| Formula | Space group | Case | Method | Remark | Result | observed |
|---|---|---|---|---|---|---|
| ordered Sn0.6Ge0.4S0.4Se1.6 | Cm, no. 8 | isolated sheet, 1 monolayer | TASK | doubtful | CBM depth below vacuum 5.20 eV | - |
| Ta3B2 | P4/mbm, no. 127 | Se-for-B substitution, 1/12 substitution | DFT-r2SCAN | - | substitution energy 2.36 eV | - |
| Pd3Au2In2Sn (11-20) surface | R3m, no. 160 | 6.6-Å-thick slab | DFT-HSE06 | doubtful | average DOS within approximately ±0.2 eV of the Fermi level 0.417 states/eV per atom | - |
| epsilon1-Cu3Ge | Pmmn | (100) surface, 10.4 Å film | DFT-r2SCAN | - | average DOS within approximately ±0.2 eV of the Fermi level 0.336 states/eV per atom | - |
| A15 Nb3Ga | - | - | rSCAN | - | average volume per atom 17.1 Å^3/atom | volume = 17.21 Å³/atom (diffraction) |
| Zr2TiNb2N5 | I4mm, no. 107 | Se-for-N substitution (next to 2 Nb and 4 Zr), 1/25 substitution | DFT-r2SCAN | - | average DOS within approximately ±0.4 eV of the Fermi level 0.391 states/eV per atom | - |
| ordered Zr0.25Ti0.75Te2 | - | Bi-for-Te substitution (next to 3 Ti) in a sheet, 1/24 substitution | r2SCAN+rVV10 | doubtful | work function Φ 5.18 eV | - |
| Ni5Si | P-62m, no. 189 | - | DFT-r2SCAN | - | average volume per atom 10.4 Å^3/atom | - |
| ZrPd2Si2 | Cmc21, no. 36 | neutral antisite Pd on the Si sublattice (5-fold site), periodic cell with 30 atoms | r2SCAN+D3(BJ)-ATM | - | average DOS within approximately ±0.4 eV of the Fermi level 0.443 states/eV per atom | - |
| AgSnZnMnSe4 | C2, no. 5 | - | DFT-HSE06 | - | average volume per atom 27.2 Å^3/atom | - |
| Mg3La4Y (110) surface | P4/mmm, no. 123 | 8.2-Å-thick slab | DFT-HSE06 | - | average DOS within approximately ±0.2 eV of the Fermi level 0.984 states/eV per atom | - |
| Mg5Ni (101) surface | P4/mmm, no. 123 | 9.0-Å-thick slab | DFT-PBEsol | doubtful | average DOS within approximately ±0.2 eV of the Fermi level 0.496 states/eV per atom | - |
| ordered LiGaSe1.5S0.5 | C2, no. 5 | - | DFT-PBEsol | - | E_form -0.92 eV atom⁻¹ | - |
| ordered Ge0.4Si0.6C | - | Pb-for-Si substitution (site 2 of 3) in a sheet, 1/12 substitution | DFT-PBEsol | - | average DOS within approximately ±0.4 eV of the Fermi level 0.136 states/eV per atom | - |
| Mg8Au3Sn2 | Cmmm, no. 65 | - | DFT-r2SCAN | - | average DOS within approximately ±0.4 eV of the Fermi level 0.285 states/eV per atom | - |
| NaHCN2 | Pbcm | - | CAM-B3LYP | - | calculated largest energy gap near the Fermi level 8.450 eV; calculated HOMO-LUMO gap 8.450 eV | - |